blue vitriol (CuSO4·5H2O)
functional: vdW-DF2
calculated least direct gap: 0.74 eV

cubic Nb3Ir (space group Pm-3n, #223)
functional: BLYP
formation energy: -0.44 eV per atom

CaSnO3 (space group Pnma)
functional: BLYP
formation energy: -2.25 eV per atom

orthorhombic Ba2BiFeS5 (space group Pnma, #62)
functional: DFT-LDA
volume: 24.0 Å³ per atom
expt.: volume = 26.52 Å³/atom (293 K, diffraction)